DFT results

* rhombohedral Li2 Mo1 O6 Ti1 (space group R3, rhombohedral): PET-OMAD-S+D3(BJ) (machine-learned potential) bulk modulus 123 GPa
* blue gold (AuIn2): r²SCAN+D4 bulk modulus 74 GPa
* rhombohedral Cd2 Ga1 In3 O8 (space group R-3m, rhombohedral), biaxially strained by -0.8% in the (0001) plane: PBE volume 13.6 Å³ per atom
* tetragonal Ga2 In1 N3 (space group I-4m2, tetragonal), biaxially strained by +1% in the (001) plane: CHGNet 0.3.0 (machine-learned potential) (remark: without LO-TO splitting) top optical phonon 551 cm⁻¹
* K2NiF4-type Sr2MoO4, at 4 GPa: LDA density of states within about 0.2 eV of the Fermi level 0.338 states/eV per atom
* TiCrO2Cl2 (space group Pmm2): rVV10 volume 16.6 Å³ per atom
* rhombohedral Hg1 S2 Zn1 (space group R3m, rhombohedral), biaxially strained by +2% in the (0001) plane: Stillinger-Weber (force field) energy relative to the unstrained cell 7.417 meV/atom, mean in-plane stress, positive in tension 2.608 GPa
* orthorhombic Br1 Ca1 Cs1 I2 (space group Pmmm, orthorhombic), +2% (001) biaxial strain, out-of-plane dimension fixed: HSE06@PBE calculated band gap 4.72 eV
* monoclinic O4 Ti1 Zr1 (space group P21/m, monoclinic): RPBE (remark: doubtful: it includes the strain energy of another functional's geometry) energy of formation -2.96 eV per atom [expt.: O4 Ti1 Zr1 (Pbcn): formation enthalpy = -2024.1 kJ/mol (298 K)]
* trigonal Hf1 O8 Si1 Sn2 (space group P3m1, trigonal): SevenNet-0 (machine-learned potential) energy of formation -2.16 eV per atom
* monoclinic Mo1 W1 (space group P2/m, monoclinic), biaxially strained by +1% in the (001) plane: PET-OMAD-S (machine-learned potential) energy relative to the unstrained cell 4.012 meV/atom, mean in-plane stress, positive in tension 4.092 GPa
* InGaNSb (space group R3m), +2% biaxial strain in the (0001) plane, other dimensions held: PBEsol (remark: doubtful) mean Fermi velocity 4.481 10⁵ m/s, energy relative to the unstrained cell 7.227 meV/atom
* orthorhombic Si3 Sn7 (space group Imm2, orthorhombic), biaxially strained by +2% in the (001) plane: vdW-DF volume 28.3 Å³ per atom
* monoclinic Al1 K1 O8 V3 (space group Cm, monoclinic): PBE+U largest spin moment on one atom 1.080 μB
* rocksalt LaS (space group Fm-3m, cubic): PBEsol elastic constant C44 23.08 GPa, Poisson's ratio (Hill average) 0.293, longitudinal speed of sound in a polycrystal 5.060 km/s, transverse speed of sound in a polycrystal 2.738 km/s, elastic Debye temperature 313.2 K [expt.: Debye temperature = 276 K (calorimetric, low-temperature specific heat)]
* trigonal C1 Si1 Sn1 Zr1 (space group P3m1, trigonal): PBE density 5.390 g/cm³, mean distance to the nearest neighbour 2.147 Å, lattice constant a 3.360 Å, lattice constant c 7.877 Å, mean distance from the Zr site to its 4 nearest neighbours 2.880 Å
* Ni3Cu3Sn2 (space group Pmm2): LDA (remark: doubtful: it includes the strain energy of another functional's geometry) energy of formation -0.11 eV per atom
* orthorhombic Mg1 O4 Zn3 (space group Amm2, orthorhombic), uniaxial strain ∥ [010]: -1.2%: PBEsol lattice constant a 3.230 Å, lattice constant b 6.374 Å, lattice constant c 9.174 Å, density 5.002 g/cm³, mean distance to the nearest neighbour 1.967 Å, shortest distance from O to its first shell of neighbours 1.960 Å
* B2 IrAl: PBE Poisson's ratio (Hill average) 0.320, longitudinal speed of sound in a polycrystal 5.180 km/s, transverse speed of sound in a polycrystal 2.665 km/s, elastic Debye temperature 371.8 K
* rhombohedral Al2 As1 Sb1 (space group R3m, rhombohedral): PBE hole mass (harmonic mean over directions) 0.180 m_e, shear modulus (Hill average) 34.06 GPa, Young's modulus (Hill average) 84.83 GPa, elastic constant C11 105.4 GPa, elastic constant C12 32.23 GPa
* trigonal S1 Se1 Zn2 (space group P3m1, trigonal): SevenNet-0 (machine-learned potential) lowest optical phonon at the zone centre (negative if imaginary) 67.56 cm⁻¹
* Sb2Se3 (space group Pnma), -1% biaxial strain in the (100) plane: PBE+D3(BJ) calculated band gap 0.66 eV [expt.: unstrained Sb2Se3 (orthorhombic, Pnma): band gap = 1.2 eV (0 K, approximate)]
* CrMoN2 (space group Pmm2), -1% biaxial strain in the (001) plane: PET-OMat-S (machine-learned potential) energy relative to the unstrained cell 3.875 meV/atom, mean in-plane stress, positive in tension -6.742 GPa
* monoclinic In1 Li1 O1 (space group C2/m, monoclinic): PBE (remark: without LO-TO splitting) top optical phonon 627 cm⁻¹
* rhombohedral Ge1 Si4 (space group R3m, rhombohedral), uniaxial strain ∥ [11-20]: -1.5%: Tersoff (force field) volume 20.4 Å³ per atom
* trigonal Ga3 Ni2 (space group P-3m1, trigonal): PBE volume 14.2 Å³ per atom [expt.: volume = 13.89 Å³/atom (diffraction)]
* trigonal Al3 As4 Ga3 P2 (space group P3m1, trigonal): PET-OMat-S (machine-learned potential) volume 22.7 Å³ per atom
* TiBrCl (space group P4/nmm): PET-OMat-S (machine-learned potential) energy of formation -1.10 eV per atom
* cubic SrHfO3: HSE06@PBE calculated band gap 5.51 eV [expt.: band gap = 6.1 eV (cubic perovskite)]
* AuO2F6 (space group P-1), at 3 GPa: rev-vdW-DF2 volume 11.8 Å³ per atom [expt.: AuO2F6 (P-1) at ambient pressure: volume = 13.27 Å³/atom (diffraction)]
* BaSnHf2O6 (space group P4/mmm): HSE06@PBE calculated smallest direct gap 4.298 eV
* bcc Fe: optB88-vdW bulk modulus 193 GPa [expt.: bulk modulus = 172 GPa (polycrystal, 298 K)]